{"formula": "Ti₂OsIr₂Ge₂", "sg": "R3m", "xc": "DFT (r2SCAN)", "E_form [eV per atom]": -0.71}
{"formula": "Ba3La2Si3O12", "sg": "Ia-3d", "xc": "DFT (r2SCAN)", "E_form [eV per atom]": -3.29}
{"formula": "Bi₃Se₄", "sg": "R3̄m", "xc": "r²SCAN+rVV10", "E_form [eV per atom]": -0.34, "measured": "formation enthalpy -204.5 kJ/mol (powder, 298 K, EMF of concentration cells)"}
{"formula": "Ba3NF3", "sg": "R-3", "xc": "r²SCAN+rVV10", "E_form [eV per atom]": -2.88}